r²SCAN gives the (001) surface of monoclinic CsKO [C2/m, no. 12] (20.3 Å thin film) a surface energy of 0.19 J/m2.

r²SCAN predicts that MgSn2Sb2 [Cmc21] (remark: doubtful) has a density of states within about 0.2 eV of the Fermi level of 0.153 states/eV per atom.

HSE predicts that the (10-10) surface of trigonal Ga3As2Sb [P31m, no. 157] (18.5 Å thin film) has an ionization potential of 5.00 eV.

PBEsol+D3(BJ) gives hexagonal SrZnSi [P-6m2, no. 187] a volume of 22.4 Å³/atom.

r²SCAN gives neutral V_{Mo} in tetragonal Ti2MoRu [P4/mmm, no. 123] (supercell size: 32 atoms) a density of states within about 0.4 eV of the Fermi level of 0.897 states/eV per atom.

HSE predicts that C substituting for As (site 2 of 3) in InAl5As6 [P-4m2] (1 in 12) (remark: doubtful: the moment doesn't fit the electron count, so bands are partly filled on this k-mesh) has a calculated widest gap near the Fermi level of 1.452 eV, a calculated gap between filled and empty levels of 0.000 eV, a net spin moment of the cell of 0.750 μB and a largest spin moment on one atom of 0.181 μB.

GGA-PBEsol predicts that the (11-20) surface of PtNiO2 [R-3m] (7.1 Å film) (remark: not the ground state) has a surface energy of 1.31 J/m2.

r²SCAN predicts that neutral Cu_{i} in tetragonal Sr2ScO3Cl [P4/nmm, no. 129] (28-atom supercell, elemental reference states) has a formation energy of 4.32 eV.

r²SCAN gives the (100) surface of monoclinic Fe2Pd3Ni [C2/m, no. 12] (11.8 Å thin film) a work function of 4.25 eV.

HSE12 predicts that the (100) surface of tetragonal SrMnGe [P4/nmm, no. 129] (4.0 Å thin film) (remark: doubtful: it includes the strain energy of another functional's geometry) has a surface energy of 0.90 J/m2.

r²SCAN predicts that monoclinic Mo2AsS2 [P21/m, no. 11] has a volume of 17.3 Å³/atom.

PET-MAD-S 1.6 (machine-learned potential) gives Ti-site vanadium in B11 TiAg (1-in-16 replacement) a substitution energy of 0.53 eV.

r²SCAN gives the (001) surface of orthorhombic Ti5Ru6Al [Immm, no. 71] (19.3 Å thin film) a work function of 4.61 eV.

WC predicts that monoclinic ZnCu3Sn3SiP8 [C2, no. 5] has a density of states within about 0.4 eV of the Fermi level of 0.422 states/eV per atom.

GGA-PBEsol gives neutral H_{i} in trigonal Hf3Zr3NiSb2 [P31m, no. 157] (27-atom supercell, elemental reference states) a formation energy of -0.68 eV.

HISS gives tetragonal V2Pd3 [I4/mmm, no. 139] a calculated band gap of 0.00 eV.

HISS gives a (10-11) film of Cr8Ru5 (about 8 Å thick, with Ta for the outermost Cr) a density of states within about 0.2 eV of the Fermi level of 0.672 states/eV per atom.

r2SCAN+SOC predicts that neutral N_{i} in monoclinic Hf3CuZn8 [Cm, no. 8] (36-atom supercell, elemental reference states) (remark: doubtful: it includes the strain energy of another functional's geometry) has a formation energy of -0.94 eV.

MACE-MPA-0 (machine-learned potential) predicts that La5AsP3Sb [Cm] has a bulk modulus of 62 GPa.

r²SCAN gives neutral V_{Sn} (next to 2 Si and 2 Sn) in orthorhombic Si4GeSn3 [Cmm2, no. 35] (supercell size: 32 atoms) a density of states within about 0.4 eV of the Fermi level of 0.204 states/eV per atom.

r2SCAN+rVV10 predicts that the (101) surface of tetragonal Nb4AlB [P4/mcc, no. 124] (3.9 Å thin film) has a density of states within about 0.2 eV of the Fermi level of 0.721 states/eV per atom.

PBEsol+U predicts that the (100) surface of SrCaCr2O8 [I-4m2] (7.4 Å film) (remark: doubtful: it includes the strain energy of another functional's geometry) has a surface energy of 0.32 J/m2.

Experimentally, CsAuI3 (I4/mmm) has a volume of 41.49 Å³/atom (297 K, diffraction). GGA-PBEsol predicts that tetragonal CsAuI3 [I4/mmm, no. 139] has a volume of 39.8 Å³/atom.

HISS predicts that the (100) surface of tetragonal Mg4Ag3 [I4/mmm, no. 139] (8.3 Å thin film) (remark: doubtful: it includes the strain energy of another functional's geometry) has a surface energy of 1.00 J/m2.